{"formula": "MoRu3", "sg": "No. 187", "xc": "LDA (VWN)", "average DOS within approximately ±0.2 eV of the Fermi level [states/eV per atom]": 0.947, "Fermi-surface average of vF [10⁵ m/s]": 4.704}
{"formula": "AgIn", "sg": "P-6m2", "xc": "PBE+D3(BJ)", "atomic volume [A^3/atom]": 20.2}
{"formula": "Nb3In", "sg": "No. 223", "xc": "DFT (PBEsol)", "atomic volume [A^3/atom]": 18.2, "measured": "volume 18.64 Å³/atom (diffraction)"}
{"formula": "BGaP2", "sg": "No. 160", "xc": "DFT (r2SCAN)", "hole effective mass (harmonic mean over directions) [m₀]": 0.260, "Hill shear modulus [GPa]": 84.78, "polycrystalline Young's modulus (Hill) [GPa]": 203.6, "elastic stiffness constant C11 [GPa]": 217.4, "elastic stiffness constant C12 [GPa]": 51.45}
{"formula": "gamma-TiAl", "case": "at 2 GPa", "xc": "EAM (force field)", "atomic volume [A^3/atom]": 16.5}
{"formula": "Si", "xc": "DFT (PBEsol)", "Hill shear modulus [GPa]": 61.61, "polycrystalline Young's modulus (Hill) [GPa]": 151.6, "elastic stiffness constant C11 [GPa]": 156.4, "elastic stiffness constant C12 [GPa]": 62.36, "elastic stiffness constant C44 [GPa]": 73.83, "measured": "shear modulus 66.2 GPa, Young's modulus 170 GPa, C11 167.72 GPa, C12 64.98 GPa, C44 80 GPa (cubic, single crystal, 298 K, adiabatic)"}
{"formula": "RuO2", "sg": "P42/mnm", "xc": "DFT (PBEsol)", "phonon-limited in-plane resistivity ρab at 300 K [μΩ-cm]": 39.16, "phonon resistivity ρph parallel to c at T = 300 K [μΩ-cm]": 40.53, "λep": 0.928, "electronic MFP λe (T = 300 K) [nm]": 4.366, "measured": "resistivity 35 μΩ cm (rutile, single crystal, 295 K), resistivity 36 μΩ cm (along c, 295 K, AC four-probe)"}
{"formula": "2H-SiC", "sg": "P63mc", "case": "at 6 GPa", "xc": "GW (G₀W₀@PBE)", "theoretical E_gap [eV]": 3.10, "measured": "SiC (2H, P63mc) at ambient pressure: band gap 3.2 eV"}
{"formula": "half-Heusler YNiSb", "xc": "DFT (PBEsol)", "Hill shear modulus [GPa]": 62.10, "polycrystalline Young's modulus (Hill) [GPa]": 154.7, "elastic stiffness constant C11 [GPa]": 207.9, "elastic stiffness constant C12 [GPa]": 47.87, "elastic stiffness constant C44 [GPa]": 52.36, "maximum phonon frequency at Γ (simulation cell) [cm^-1]": 209.1}
{"formula": "face-centered cubic Ti", "case": "-0.8% biaxial strain in the (111) plane", "xc": "DFT (LDA)", "resistivity–mean free path product in the basal plane [10⁻¹⁶ Ω m²]": 5.157, "(ρλ)_c [10⁻¹⁶ Ω m²]": 5.006}
{"formula": "zinc-blende ZnS", "sg": "F-43m", "xc": "DFT (LDA)", "atomic volume [A^3/atom]": 18.7, "measured": "volume 19.78 Å³/atom (diffraction)"}
{"formula": "LiPN2", "sg": "I-42d", "case": "at 5 GPa", "xc": "PET-OMat-S (machine-learned potential)", "Tr(κL)/3 at 300 K [W/(m K)]": 46.27, "κph(300 K) perpendicular to the c axis [W/(m K)]": 45.18, "c-axis κ_lat at 300 K [W/(m K)]": 48.46, "directionally averaged lattice thermal conductivity at 300 K without isotope scattering [W/(m K)]": 48.54}
{"formula": "hcp Cd", "sg": "P63/mmc", "case": "-0.8% uniaxial strain along [0001]", "xc": "PET-OMat-S (machine-learned potential)", "remark": "doubtful: it relaxed to a cell whose proportions differ from the given one's by over 8%", "softest optical mode frequency at q = 0 (negative if unstable) [cm^-1]": 39.43}
{"formula": "NiCu2Hg", "sg": "No. 123", "xc": "DFT (PBEsol)", "mass density [g/cc]": 12.15, "mean nearest-neighbor separation [Å]": 2.632, "unit-cell edge length a [Å]": 3.722, "c-axis length [Å]": 3.810, "mean bond length between the Hg site and its 12 nearest neighbours [Å]": 2.653}
{"formula": "VNbC2", "sg": "No. 187", "xc": "PET-OMat-S (machine-learned potential)", "remark": "without LO-TO splitting", "highest Γ-point phonon frequency [cm^-1]": 708}
{"formula": "GaP", "case": "+2.4% biaxial strain in the (001) plane, other dimensions held", "xc": "DFT (PBEsol)", "hole effective mass (harmonic mean over directions) [m₀]": 0.180, "strain energy per atom [meV per atom]": 12.98, "mean biaxial stress (tension positive) [GPa]": 4.181, "measured": "unstrained GaP (F-43m): hole mass 0.6 m_e (weighted average)"}
{"formula": "zinc-blende SiGe", "sg": "F-43m", "case": "-1% biaxial strain in the (001) plane", "xc": "DFT (PBEsol)", "K0 [GPa]": 86}
{"formula": "wurtzite ZnO", "sg": "P63mc", "case": "+3.6% biaxial strain in the (0001) plane", "xc": "DFT (PBEsol)", "polycrystalline transverse sound velocity [km s⁻¹]": 2.696, "θD^el [K]": 392.7, "measured": "unstrained ZnO (P63mc): transverse speed of sound 2.945 km/s (300 K), Debye temperature 414 K (calorimetric, T→0 limit from published cryogenic heat capacities)"}
{"formula": "rhombohedral Al4C3", "sg": "R-3m", "case": "-2.4% biaxial strain in the (0001) plane, other dimensions held", "xc": "DFT (PBEsol)", "mean nearest-neighbor separation [Å]": 1.942, "d_min(Al–first shell) [Å]": 1.910, "longest Al bond length in the first coordination shell [Å]": 2.176}
{"formula": "ZnSiN2", "sg": "No. 160", "xc": "PBE+D3(BJ)", "atomic volume [A^3/atom]": 10.5}
{"formula": "Li5Mg3", "sg": "Cmmm", "xc": "revPBE", "average DOS within approximately ±0.4 eV of the Fermi level [states/eV per atom]": 0.454}
{"formula": "AgNiAl3", "sg": "No. 156", "xc": "RPBE", "remark": "doubtful: it includes the strain energy of another functional's geometry", "formation energy [eV per atom]": -0.27}
{"formula": "D022 TaAl3", "sg": "No. 139", "xc": "DFT (PBE)", "average DOS within approximately ±0.4 eV of the Fermi level [states/eV per atom]": 0.197}
{"formula": "Sn2Ge", "sg": "Fm-3m", "xc": "DFT (PBEsol)", "atomic volume [A^3/atom]": 26.9}
{"formula": "Hf3NbC4", "sg": "No. 221", "xc": "DFT (LDA)", "atomic volume [A^3/atom]": 11.7}
{"formula": "Sr2NH", "sg": "No. 166", "case": "-1.2% uniaxial strain along [11-20]", "xc": "DFT (PBEsol)", "Hill shear modulus [GPa]": 31.74, "polycrystalline Young's modulus (Hill) [GPa]": 77.28, "strain energy per atom [meV per atom]": 0.892, "uniaxial stress (tension positive) [GPa]": -1.199, "Poisson's ratio νH in the Hill approximation": 0.217}
{"formula": "ThCr2Si2-type SrCo2Si2", "sg": "I4/mmm", "xc": "LAK", "average DOS within approximately ±0.2 eV of the Fermi level [states/eV per atom]": 0.302}
{"formula": "Zr3V", "sg": "Fm-3m", "xc": "WC", "average DOS within approximately ±0.4 eV of the Fermi level [states/eV per atom]": 1.538, "spin polarization near EF [%]": -4.88, "largest atomic spin magnetic moment [Bohr magnetons]": 1.638}
{"formula": "infinite-layer CaCuO2", "case": "at 10 GPa", "xc": "DFT (PBEsol)", "average DOS within approximately ±0.2 eV of the Fermi level [states/eV per atom]": 0.170, "Fermi-surface average of vF [10⁵ m/s]": 6.801, "Drude plasma energy ħω_p averaged over directions [eV]": 4.521, "intraband plasma frequency ωp (E ∥ ab) [eV]": 5.513, "ħω_p,c [eV]": 0.734, "ρ × λ (directional average) [10⁻¹⁶ Ω m²]": 17.26}
{"formula": "NbRu2Al", "sg": "No. 123", "xc": "DFT (LDA)", "formation energy [eV per atom]": -0.56}
{"formula": "zinc-blende BP", "sg": "No. 216", "case": "+3% biaxial strain in the (001) plane", "xc": "DFT (PBE)", "average high-frequency dielectric constant": 9.253, "long-wavelength refractive index n∞ averaged over polarisation directions": 3.042, "refractive index difference ne − no": -0.112, "measured": "unstrained BP (F-43m): electronic permittivity 7.8 (300 K), refractive index 3"}
{"formula": "MgZnSe2", "sg": "P3m1", "xc": "SevenNet-l3i5 (machine-learned potential)", "formation energy [eV per atom]": -0.97}